Simulation summary

With Stillinger-Weber (force field), we obtain for wurtzite GaN in P6₃mc (+2.4% [1-100] uniaxial strain) a volume of 12 Å³ per atom. When unstrained GaN (P63mc) is measured, the volume is 11.52 Å³/atom (diffraction).
With PBE, we obtain for tetragonal Mg₆CdFeO₈ in P4/mmm a volume of 10 Å³ per atom.
With LDA, we obtain for zinc-blende InP in F-43m a volume of 25 Å³ per atom. In experiments on it, the volume is 25.27 Å³/atom (diffraction).
With PBE, we obtain for tetragonal ZrSnS₄ in P-4m2 a volume of 22 Å³ per atom.